Simulation summary

r²SCAN gives AgCdI3 (space group Cc, #9) (element: Ag) a minimum frequency of the Γ-point optical and cell-doubling zone-boundary phonons (r2SCAN) of 17 cm^-1.
r²SCAN+rVV10 gives SrAu4Zn2 (space group I4/mmm, #139) a theoretical density of 12.74 g/cc, an E_compound − E_competing phases of 26 meV atom⁻¹, an energy of cohesion of 3.40 eV/atom and a density of states at the Fermi energy of 0.28 per eV per atom.
r²SCAN+rVV10 predicts that Rb2PdBr4 (rubidium tetrabromopalladate) (space group P4/mmm, #123) has a magnetic moment per atom of 0.00 Bohr magnetons per atom.
r²SCAN predicts that CaAl2O4 (monocalcium aluminate) (space group C2, #5) has a high-frequency dielectric constant of 2.77, a frequency of the lowest-lying optical mode of 61 cm^-1, a highest zone-centre vibrational frequency including the LO shift of 940 cm^-1 and a polar coupling factor 1/ε(∞) − 1/ε(0) of 0.293.
a calculation of effective masses (r²SCAN on HSE06's structure, without spin-orbit coupling) predicts that ThHfN2Te (space group I4mm, #107) has a ⟨mh*⟩ of 0.46 m0, a conduction-band density of states effective mass of 2.08 m0, a m*e along the lightest axis of 1.31 m0, a m*e along the heaviest axis of 1.95 m0, an energy of the next band above the CBM at the same k-point, relative to the CBM of 1.44 eV and a DOS effective mass md* for holes of 2.04 m0.
r²SCAN gives NbCuGe2 (space group P4/nmm, #129) a ΔHf of -0.28 eV/atom.
r²SCAN gives NaW2O6 (space group P4/mmm) a volume of 12.5 Å3/atom.
HSE predicts that TiMoRu2As2 (space group R3m, #160) has a calculated Eg (direct) of 0.89 eV.
r²SCAN gives Y3S4 (space group Pm-3m, #221) a theoretical density of 3.97 g/cc, an E_compound − E_competing phases of 93 meV atom⁻¹, an energy of cohesion of 5.75 eV/atom and a density of states at the Fermi energy of 0.20 per eV per atom.
r²SCAN gives ordered Ba0.5Sr0.5ZrO3 (space group Pmc21, #26) a high-frequency dielectric constant of 4.37, a lowest Γ-point optical vibrational wavenumber of 54 cm^-1, a highest zone-centre vibrational frequency including the LO shift of 796 cm^-1 and an average frequency of the IR-active modes of 125 cm^-1.
r²SCAN, for the best-conducting or the mean polarisation gives SrTaN2 (space group R-3m, #166) a ħω at interband Im ε = 1 (best-conducting or mean polarization) of 0.73 eV.
r²SCAN predicts that Sr2Ca6P (space group Fm-3m, #225) has a largest site-resolved magnetic moment of 0.07 Bohr magnetons, a volume magnetization μ0M of 0.04 T and a Fermi-level spin polarization magnitude of 68 %.
r²SCAN gives YNi2Sb2 (space group P4/nmm) a theoretical density of 7.79 g/cc, an E_compound − E_competing phases of 93 meV atom⁻¹, an energy of cohesion of 4.31 eV/atom and a density of states at the Fermi energy of 0.39 per eV per atom.
HSE predicts that Na2CO3 (soda ash) (space group C2, #5) has a calculated Eg (direct) of 6.17 eV.
r²SCAN predicts that LaVO4 (space group P21/c) has a ΔHf of -3.28 eV/atom.
LDA gives MnCl2 (manganese chloride) (space group P42/mnm, #136) a TD-DFT optical penetration depth δp at λ = 30.4 nm of 97.7 nm, a TD-DFT optical penetration depth δp at λ = 58.4 nm of 10.4 nm, a R(30.4 nm) from TDDFT of 0.31 %, a R(58.4 nm) from TDDFT of 10.5 % and an attenuation length at λ = 30.4 nm normalized to its value at λ = 58.4 nm of 9.4.
r²SCAN predicts that Pb2Bi2HgSe5 (space group R-3m, #166) has a magnetic moment per atom of 0.00 Bohr magnetons per atom.
r²SCAN predicts that Li6GeSi2O9 (space group Cmc21, #36) has a magnetic moment per atom of 0.00 Bohr magnetons per atom.
r²SCAN predicts that Sc2TcCu (space group P4/mmm, #123) has a minimum over directions of the r2SCAN phonon-limited resistivity ρ at room temperature of 10.86 micro-ohm cm.
r²SCAN predicts that Ba2OTe (space group P4/nmm, #129) has a volume of 32.3 Å3/atom. When Ba2OTe (P4/nmm) is measured, the volume is 31.49 Å³/atom (200 K, diffraction).
r²SCAN+D4 gives HfAsNBr2 (space group P21/m, #11) a magnetic moment per atom of 0.00 Bohr magnetons per atom.
r²SCAN+rVV10 gives InSBr (space group Pmmn) a magnetic moment per atom of 0.00 Bohr magnetons per atom.
r²SCAN predicts that MgTiO2 (space group R3m, #160) (temperature: 300) has a lattice thermal conductivity enhancement on isotopic purification at room temperature (r2SCAN) of 19.1 %.
r²SCAN predicts that HgBeF4 (space group I41/a, #88) has a volume of 11.2 Å3/atom.